Computed values

Cu2Zn3 [P-3m1] by HSE06 hybrid DFT → calculated band gap Eg 0.00 eV
Rb2CaBr2I2 [I4/mmm] by DFT (PBEsol) → mean electronic dielectric constant ε∞ 3.096, static refractive index n(0) averaged over directions 1.760, extraordinary minus ordinary refractive index 0.027
Ba2NO3Ta [Cmcm] by WC (remark: doubtful: it includes the strain energy of another functional's geometry) → heat of formation -2.75 eV atom⁻¹
AuBa2Pt [Amm2] by optB88-vdW → electronic density of states near the Fermi level (within about 0.2 eV) 0.514 states/eV per atom, mean Fermi speed 5.491 10⁵ m/s
Si3Sn [P3m1] by DFT (PBEsol) → lowest Γ-point phonon frequency excluding acoustic modes (imaginary reported as negative) 38.54 cm^-1
CaF2 [P42/mnm] by r2SCAN meta-GGA → energy relative to the fluorite phase 82.92 meV atom⁻¹
BrCl2Tl [Cm] by HSE06+D3 → mean atomic volume 30.9 Å^3/atom
CoCrFe4 [F-43m] by PET-OMat-S (machine-learned potential) → GH 91.45 GPa, Hill Young's modulus EH 222.0 GPa, C11 227.0 GPa, C12 80.24 GPa, C44 106.0 GPa, VRH Poisson's ratio 0.213
Na2SiTe4Zn [I-4] by HSE06 hybrid DFT → calculated band gap Eg 2.54 eV
As2B2In3P3 [Imm2] by r2SCAN+rVV10 (remark: doubtful: the gap is so narrow that the bands may be inverted) → electron effective mass 0.12 m_0
C4GeHf2Si3 [R3m], at 6 GPa by HSE06 hybrid DFT → mean atomic volume 13.9 Å^3/atom
Cd4STe4Zn [R3m] by Stillinger-Weber (force field) (remark: without LO-TO splitting) → top zone-centre optical mode 337 cm^-1
NbS2Se2Sn [P-3m1], +1.2% biaxial strain in the (0001) plane by DFT-LDA → electronic density of states near the Fermi level (within about 0.2 eV) 0.360 states/eV per atom, strain energy Es 2.915 meV atom⁻¹, mean biaxial stress (tension positive) 1.897 GPa
Ag3Ru3W2 [Amm2] by PET-OMAD-S (machine-learned potential) → bulk modulus K 200 GPa
BaMgO8Si2Zn2 [P-3] by BLYP (remark: without LO-TO splitting) → top zone-centre optical mode 907 cm^-1
O4TiZr [C2], -1.5% biaxial strain in the (001) plane by PET-MAD-S 1.6 (machine-learned potential) → strain energy Es 3.710 meV atom⁻¹, mean biaxial stress (tension positive) -3.132 GPa
AuCuF6 [R-3] by r2SCAN meta-GGA (remark: doubtful) → orientation-averaged phonon thermal conductivity at 300 K 3.388 W/m·K, κL (⊥ c, 300 K) 3.002 W/m·K, c-axis component of the lattice thermal conductivity tensor at 300 K 4.162 W/m·K, lattice thermal conductivity (κxx + κyy + κzz)/3 at 300 K with one isotope per element 3.389 W/m·K
Cu4Ti3 [I4/mmm], -0.5% uniaxial strain along [001] by DFT (PBEsol) → mean atomic volume 13.4 Å^3/atom [observed: unstrained Cu4Ti3 (I4/mmm): volume = 13.86 Å³/atom (diffraction)]
Hf4Zr [I4/m] by HSE06 hybrid DFT → electronic density of states near the Fermi level (within about 0.2 eV) 1.033 states/eV per atom
CdHgSe2 [Cm], +1.5% biaxial strain in the (001) plane by N12 → strain energy Es 2.016 meV atom⁻¹, mean biaxial stress (tension positive) 0.844 GPa
AgHfNbO5 [C2/c] by r2SCAN meta-GGA → largest normal-mode wavenumber at the simulation cell's Brillouin-zone center 912.3 cm^-1
BaCd3Se4 [P63/mmc], on the lattice of BaCa3Se4 by r2SCAN meta-GGA → calculated band gap Eg 0.93 eV
BaCaSr4 [P4/mmm] by r2SCAN meta-GGA → heat of formation 0.01 eV atom⁻¹
Ti3Ta6Mo2W [Immm] by SOGGA → electronic density of states near the Fermi level (within about 0.4 eV) 1.168 states/eV per atom